| formula | symmetry | theory | remark | result | measured |
|---|---|---|---|---|---|
| AgSi₂As₃ | No. 9 | r2SCAN meta-GGA | - | shear modulus (Hill average) 35.12 GPa; Young's modulus (Hill average) 90.66 GPa; highest zone-centre vibration of the computed cell 411.1 cm⁻¹; Poisson's ratio (Hill average) 0.291; longitudinal speed of sound in a polycrystal 4.961 km/s; transverse speed of sound in a polycrystal 2.694 km/s | - |
| Ta2TiNb3W8Cr2 | Pm | PET-OMat-S (machine-learned potential) | - | shear modulus (Hill average) 74.58 GPa; Young's modulus (Hill average) 202.2 GPa; highest zone-centre vibration of the computed cell 273.1 cm⁻¹; energy of mixing from TaNb2W4Cr and TaTi2W4Cr in the R-3m structure -3.799 meV/atom; Poisson's ratio (Hill average) 0.356; longitudinal speed of sound in a polycrystal 4.800 km/s | - |
| AuInTe₂ | No. 4 | PET-MAD-S 1.6+D3(BJ) (machine-learned potential) | - | shear modulus (Hill average) 13.56 GPa; Young's modulus (Hill average) 36.64 GPa; Poisson's ratio (Hill average) 0.351; longitudinal speed of sound in a polycrystal 2.691 km/s; transverse speed of sound in a polycrystal 1.289 km/s; elastic Debye temperature 140.7 K | - |
| Bi₂Te₃ | No. 8 | GFN1-xTB (tight binding) | - | shear modulus (Hill average) 16.03 GPa; Young's modulus (Hill average) 44.14 GPa; Poisson's ratio (Hill average) 0.377 | Bi2Te3 (R-3m): shear modulus 18 GPa (polycrystal, 300 K, resonant ultrasound), Young's modulus 32 GPa |
| PbMnBr4 | P2/m | rVV10 | - | shear modulus (Hill average) 9.51 GPa; Young's modulus (Hill average) 24.72 GPa; largest spin moment on one atom 4.531 μB; Poisson's ratio (Hill average) 0.300 | - |
| Bi₃SbSe₆ | No. 11 | MACE-MPA-0 (machine-learned potential) | - | shear modulus (Hill average) 8.00 GPa; Young's modulus (Hill average) 21.32 GPa; Poisson's ratio (Hill average) 0.332; longitudinal speed of sound in a polycrystal 2.203 km/s; transverse speed of sound in a polycrystal 1.106 km/s; elastic Debye temperature 117.5 K | - |
| TiMnIrGe | No. 216 | PET-OMat-S (machine-learned potential) | - | shear modulus (Hill average) 104.7 GPa; Young's modulus (Hill average) 269.2 GPa; elastic constant C11 357.7 GPa; elastic constant C12 135.4 GPa; elastic constant C44 100.6 GPa; Poisson's ratio (Hill average) 0.286 | - |
| MgVO3 | Cmcm | DFT (PBEsol) | - | shear modulus (Hill average) 34.61 GPa; Young's modulus (Hill average) 94.40 GPa; largest spin moment on one atom 0.754 μB; Poisson's ratio (Hill average) 0.364; longitudinal speed of sound in a polycrystal 7.400 km/s; transverse speed of sound in a polycrystal 3.423 km/s | - |
| CrFeCo₂ | No. 12 | MEAM (force field) | - | shear modulus (Hill average) 62.84 GPa; Young's modulus (Hill average) 171.0 GPa; highest zone-centre vibration of the computed cell 295.6 cm⁻¹; energy of mixing from CrCo and FeCo in the Pmma structure -6.535 meV/atom; Poisson's ratio (Hill average) 0.360; longitudinal speed of sound in a polycrystal 5.909 km/s | - |
| AgSnCl₃ | No. 148 | PET-MAD-S 1.6 (machine-learned potential) | - | shear modulus (Hill average) 2.94 GPa; Young's modulus (Hill average) 8.45 GPa; elastic constant C11 35.06 GPa; elastic constant C12 28.85 GPa; elastic constant C13 15.01 GPa; elastic constant C33 25.37 GPa | - |
| Mg2AgInSe4 | I-42m | PET-MAD-S 1.6 (machine-learned potential) | - | shear modulus (Hill average) 15.10 GPa; Young's modulus (Hill average) 40.94 GPa; elastic constant C11 58.73 GPa; elastic constant C12 41.90 GPa; elastic constant C13 41.45 GPa; elastic constant C33 57.72 GPa | - |
| Sr₂CaPdAl₃Ge₂ | No. 38 | MACE-MPA-0 (machine-learned potential) | - | shear modulus (Hill average) 28.33 GPa; Young's modulus (Hill average) 71.65 GPa; highest zone-centre vibration of the computed cell 248.8 cm⁻¹; energy of mixing from Ca3PdAl3Ge2 and Sr3PdAl3Ge2 in the P-62m structure 4.223 meV/atom; Poisson's ratio (Hill average) 0.265; longitudinal speed of sound in a polycrystal 4.460 km/s | - |
| ZrTi₂TaGe₂ | No. 99 | PET-MAD-S 1.6 (machine-learned potential) | - | shear modulus (Hill average) 37.44 GPa; Young's modulus (Hill average) 102.5 GPa; elastic constant C11 149.5 GPa; elastic constant C12 140.7 GPa; elastic constant C13 88.46 GPa; elastic constant C33 250.9 GPa | - |
| Cd4SiGeSe8 | Amm2 | MACE-MPA-0+D3(BJ) (machine-learned potential) | - | shear modulus (Hill average) 11.51 GPa; Young's modulus (Hill average) 30.78 GPa; highest zone-centre vibration of the computed cell 406.9 cm⁻¹; Poisson's ratio (Hill average) 0.337; longitudinal speed of sound in a polycrystal 3.039 km/s; transverse speed of sound in a polycrystal 1.507 km/s | - |
| MgScGa | No. 62 | PET-OMAD-S (machine-learned potential) | - | shear modulus (Hill average) 34.54 GPa; Young's modulus (Hill average) 87.30 GPa; Poisson's ratio (Hill average) 0.264; longitudinal speed of sound in a polycrystal 5.231 km/s; transverse speed of sound in a polycrystal 2.963 km/s; elastic Debye temperature 364.1 K | - |
| GdPd2SiGe | Cmcm | SevenNet-0 (machine-learned potential) | - | shear modulus (Hill average) 28.52 GPa; Young's modulus (Hill average) 79.12 GPa; highest zone-centre vibration of the computed cell 329.1 cm⁻¹; energy of mixing from GdPd2Si2 and GdPd2Ge2 in the I4/mmm structure -18.19 meV/atom; Poisson's ratio (Hill average) 0.387; longitudinal speed of sound in a polycrystal 4.242 km/s | - |
| BaY2S3 | P-3m1 | MACE-MPA-0 (machine-learned potential) | - | shear modulus (Hill average) 37.73 GPa; Young's modulus (Hill average) 95.56 GPa; elastic constant C11 117.7 GPa; elastic constant C12 38.35 GPa; elastic constant C13 51.39 GPa; elastic constant C33 96.34 GPa | - |
| TiNb3Mo2Al4 | P1 | PET-OMAD-S (machine-learned potential) | - | shear modulus (Hill average) 65.84 GPa; Young's modulus (Hill average) 172.0 GPa; highest zone-centre vibration of the computed cell 368.0 cm⁻¹; energy of mixing from Ti2MoAl2 and Nb2MoAl2 in the C2/m structure -3.934 meV/atom; Poisson's ratio (Hill average) 0.306; longitudinal speed of sound in a polycrystal 6.015 km/s | - |
| CuAgGa₄As₂Te₄ | No. 21 | DFT (PBEsol) | doubtful: it relaxed to a cell whose proportions differ from the given one's by over 8% | shear modulus (Hill average) 24.73 GPa; Young's modulus (Hill average) 64.93 GPa; highest zone-centre vibration of the computed cell 248.6 cm⁻¹; energy of mixing from CuGa2AsTe2 and AgGa2AsTe2 in the I-4m2 structure 4.288 meV/atom; Poisson's ratio (Hill average) 0.313; longitudinal speed of sound in a polycrystal 3.956 km/s | - |
| MgHgZn2S4 | R3m | PET-OMat-S (machine-learned potential) | - | shear modulus (Hill average) 23.77 GPa; Young's modulus (Hill average) 62.84 GPa; elastic constant C11 91.12 GPa; elastic constant C12 44.11 GPa; elastic constant C13 37.42 GPa; elastic constant C33 110.4 GPa | - |
| CuAsSe₂ | No. 62 | MACE-MPA-0+D3(BJ) (machine-learned potential) | - | shear modulus (Hill average) 20.08 GPa; Young's modulus (Hill average) 53.08 GPa; Poisson's ratio (Hill average) 0.322 | - |
| PtCuAg₄ | No. 12 | EAM (force field) | - | shear modulus (Hill average) 42.69 GPa; Young's modulus (Hill average) 116.1 GPa; highest zone-centre vibration of the computed cell 197.6 cm⁻¹; energy of mixing from PtCu5 and PtAg5 in the C2/m structure 48.39 meV/atom; Poisson's ratio (Hill average) 0.360; longitudinal speed of sound in a polycrystal 3.989 km/s | - |
| Hf₄NbC₂N₃ | No. 107 | PET-OMAD-S (machine-learned potential) | - | shear modulus (Hill average) 161.8 GPa; Young's modulus (Hill average) 400.8 GPa; elastic constant C11 474.0 GPa; elastic constant C12 207.2 GPa; elastic constant C13 99.41 GPa; elastic constant C33 540.0 GPa | - |
| Fe4Cu2Al3Ga3 | I4/mmm | SevenNet-0 (machine-learned potential) | doubtful: it relaxed to a cell whose proportions differ from the given one's by over 8% | shear modulus (Hill average) 34.18 GPa; Young's modulus (Hill average) 93.46 GPa; highest zone-centre vibration of the computed cell 279.4 cm⁻¹; Poisson's ratio (Hill average) 0.367; longitudinal speed of sound in a polycrystal 4.777 km/s; transverse speed of sound in a polycrystal 2.189 km/s | - |
| FeTaNbO₆ | No. 8 | MACE-MPA-0 (machine-learned potential) | - | shear modulus (Hill average) 45.04 GPa; Young's modulus (Hill average) 118.2 GPa; highest zone-centre vibration of the computed cell 843.8 cm⁻¹; energy of mixing from FeNb2O6 and FeTa2O6 in the C2/m structure -2.087 meV/atom; Poisson's ratio (Hill average) 0.312; longitudinal speed of sound in a polycrystal 5.229 km/s | - |
| Cd3Hg2STe4 | R3m | PET-OMat-S (machine-learned potential) | - | shear modulus (Hill average) 13.87 GPa; Young's modulus (Hill average) 36.89 GPa; elastic constant C11 58.59 GPa; elastic constant C12 26.33 GPa; elastic constant C13 23.34 GPa; elastic constant C33 62.53 GPa | - |
| Fe₄CoPd₂Ni | No. 99 | EAM (force field) | doubtful: it relaxed to a cell whose proportions differ from the given one's by over 8% | shear modulus (Hill average) 44.17 GPa; Young's modulus (Hill average) 121.5 GPa; elastic constant C11 210.1 GPa; elastic constant C12 119.7 GPa; elastic constant C13 157.3 GPa; elastic constant C33 169.5 GPa | - |
| BeCuAgCl₄ | No. 82 | GFN1-xTB (tight binding) | - | shear modulus (Hill average) 6.53 GPa; Young's modulus (Hill average) 18.28 GPa; highest zone-centre vibration of the computed cell 540.5 cm⁻¹; energy of mixing from BeCu2Cl4 and BeAg2Cl4 in the I-42m structure -6.360 meV/atom; Poisson's ratio (Hill average) 0.398; longitudinal speed of sound in a polycrystal 3.478 km/s | - |
| Ba₂Co₃O₅ | No. 71 | rigid-ion Morse (force field) | doubtful: it relaxed to a cell whose proportions differ from the given one's by over 8% | shear modulus (Hill average) 46.13 GPa; Young's modulus (Hill average) 119.0 GPa; highest zone-centre vibration of the computed cell 574.1 cm⁻¹; Poisson's ratio (Hill average) 0.289; longitudinal speed of sound in a polycrystal 5.030 km/s; transverse speed of sound in a polycrystal 2.740 km/s | - |
| Ca₂LaYGa₄Si₃Ge | No. 8 | MACE-MPA-0 (machine-learned potential) | - | shear modulus (Hill average) 39.86 GPa; Young's modulus (Hill average) 97.47 GPa; highest zone-centre vibration of the computed cell 318.1 cm⁻¹; energy of mixing from Ca2LaYGa4Si4 and Ca2LaYGa4Ge4 in the C2/m structure 0.016 meV/atom; Poisson's ratio (Hill average) 0.223; longitudinal speed of sound in a polycrystal 4.887 km/s | - |
| chalcopyrite AgAlS2 | I-42d | DFT (PBEsol) | - | shear modulus (Hill average) 21.12 GPa; Young's modulus (Hill average) 57.90 GPa; elastic constant C11 95.55 GPa; elastic constant C12 66.20 GPa; elastic constant C13 65.16 GPa; elastic constant C33 88.67 GPa | - |
| Ti2Pt2GeSi | R3m | DFT (PBEsol) | - | shear modulus (Hill average) 68.74 GPa; Young's modulus (Hill average) 182.1 GPa; elastic constant C11 278.7 GPa; elastic constant C12 128.0 GPa | - |